Computed values

1. MgVO3 [Cmcm], (010) surface, 15.2 Å film: DFT (PBEsol) ionisation energy 4.45 eV
2. triclinic Al2Ga2Ba2Se5S3 [P1]: PET-OMAD-S+D3(BJ) (machine-learned potential) cell volume per atom 25.5 A^3/atom
3. hexagonal Gd2O2S [P-3m1], (10-11) facet, 5.9 Å film: hybrid DFT (HSE06) calculated energy band gap 0.84 eV [observed: bulk Gd2O2S (P-3m1): optical gap 4.6 eV (roughly, at an unstated temperature)]
4. orthorhombic CuSr2F6 [Cmce], neutral Va_Cu center, 36-atom cell: hybrid DFT (HSE06) (remark: doubtful: the moment doesn't fit the electron count, so bands are partly filled on this k-mesh) calculated largest eigenvalue gap in the neighborhood of the Fermi level 3.521 eV, calculated highest occupied to lowest unoccupied eigenvalue gap 0.000 eV, M_tot per cell 4 Bohr magnetons, maximum site-projected spin moment 1.190 Bohr magnetons